Within GGA-PBEsol, MgCo6P4 (P-6m2) is found to have a cell volume per atom of 11.0 Å³/atom. Measurements on MgCo6P4 (P-6m2) find a volume of 11.62 Å³/atom (diffraction).
Within HSE06+D3, SiCl4 (I-42m, no. 121) is found to have a cell volume per atom of 31.6 Å³/atom.
cubic BP (-3.6% biaxial strain in the (111) plane) was studied in r²SCAN, where its cell volume per atom equals 10.9 Å³/atom. Experimentally, unstrained BP (F-43m) has a volume of 11.77 Å³/atom (diffraction).
Within SevenNet-0 (machine-learned potential), Hf2TaSi6 (C222, no. 21) is found to have a cell volume per atom of 15.5 Å³/atom.
Within LDA, ordered Au2Te0.5Se0.5 (P4mm, no. 99) is found to have a cell volume per atom of 23.4 Å³/atom.
Within vdW-DF-C09, AsF4 (P1) (at 4.5 GPa) is found to have a cell volume per atom of 11.3 Å³/atom.
Within GGA-PBEsol, Hg3Se2Te (Pmm2, no. 25) is found to have a cell volume per atom of 30.7 Å³/atom.
Nb3Au (P4/mmm, no. 123) was studied in MS2, where its cell volume per atom equals 17.8 Å³/atom. In experiments on Nb3Au (Pm-3n), the volume is 17.73 Å³/atom (diffraction).
Within PET-OMat-S+D3(BJ) (machine-learned potential), K3Ag3Sb2 (R-3m, no. 166) is found to have a cell volume per atom of 29.7 Å³/atom.
Within rev-vdW-DF2, SiP (R3m, no. 160) is found to have a cell volume per atom of 20.5 Å³/atom. Experiment gives SiP (Cmc21) a volume of 20.64 Å³/atom (293 K, diffraction).
Cu3O (P6322) was studied in GGA-PBEsol, where its cell volume per atom equals 11.0 Å³/atom.
Within HISS, Ti2VSi3 (Amm2, no. 38) (at 4 GPa) is found to have a cell volume per atom of 13.3 Å³/atom.
Al4NP2As (Pmm2, no. 25) was studied in PET-MAD-S 1.6 (machine-learned potential), where its cell volume per atom equals 18.0 Å³/atom.
Within MACE-MPA-0 (machine-learned potential), ordered Ta0.5Nb0.5WMo4 (P-1, no. 2) (-1.2% biaxial strain in the (100) plane) is found to have a cell volume per atom of 15.9 Å³/atom.
InBr2Cl (P1, no. 1) was studied in HSE06+D3(BJ), where its cell volume per atom equals 28.7 Å³/atom.
Within LAK, Rb5NaO2Te (P4/mmm, no. 123) is found to have a cell volume per atom of 36.2 Å³/atom.
Within GGA-PBEsol, Zr3Te2Se (R32, no. 155) is found to have a cell volume per atom of 22.0 Å³/atom.
Within rMS-RPBEl, InSn (P-6m2, no. 187) is found to have a cell volume per atom of 26.6 Å³/atom.
SrAg2PbCl6 (R-3, no. 148) (at 3 GPa) was studied in r²SCAN, where its cell volume per atom equals 26.2 Å³/atom.
Within r2SCAN-L, Ta3TiCo2 (Fmm2, no. 42) is found to have a cell volume per atom of 15.2 Å³/atom.
Mo2PtCu (Pmm2, no. 25) was studied in HSE, where its cell volume per atom equals 14.3 Å³/atom.
Within r²SCAN, lonsdaleite (C) is found to have a cell volume per atom of 5.7 Å³/atom. Experimentally, it has a volume of 5.66 Å³/atom (diffraction).
Within PET-OMat-S+D3(BJ) (machine-learned potential), ClF (P21/c, no. 14) (at 6 GPa) is found to have a cell volume per atom of 14.9 Å³/atom.
Sn3S (R-3c, no. 167) was studied in HSE12s+SOC, where its cell volume per atom equals 25.9 Å³/atom.
NiWO4 (P2/c, no. 13) (-1.5% biaxial strain in the (100) plane) was studied in SevenNet-l3i5 (machine-learned potential) (remark: not the ground state), where its cell volume per atom equals 11.1 Å³/atom. In the lab, unstrained NiWO4 (P2/c) shows a volume of 10.65 Å³/atom (diffraction).
Within r²SCAN, K3H2F (P-3m1, no. 164) is found to have a cell volume per atom of 21.0 Å³/atom.
Within r2SCAN+SOC, Rh2Sn3Pb (Fmm2, no. 42) (at 3 GPa) is found to have a cell volume per atom of 19.8 Å³/atom.
Within WC, ordered NiGa0.5Al0.5 (P63/mmc, no. 194) is found to have a cell volume per atom of 12.7 Å³/atom.
Sr4ZnIn (P4/mmm, no. 123) (+1.2% uniaxial strain along [001]) was studied in r²SCAN, where its cell volume per atom equals 39.3 Å³/atom.
InSeF (P63mc, no. 186) was studied in SCAN, where its cell volume per atom equals 18.8 Å³/atom.
Within HSE12, Zr3ScAg4 (I4mm, no. 107) is found to have a cell volume per atom of 20.1 Å³/atom.
Mg2Y (Fd-3m, no. 227) was studied in HSE12s, where its cell volume per atom equals 26.3 Å³/atom. Experiment gives Mg2Y (P63/mmc) a volume of 25.47 Å³/atom (diffraction).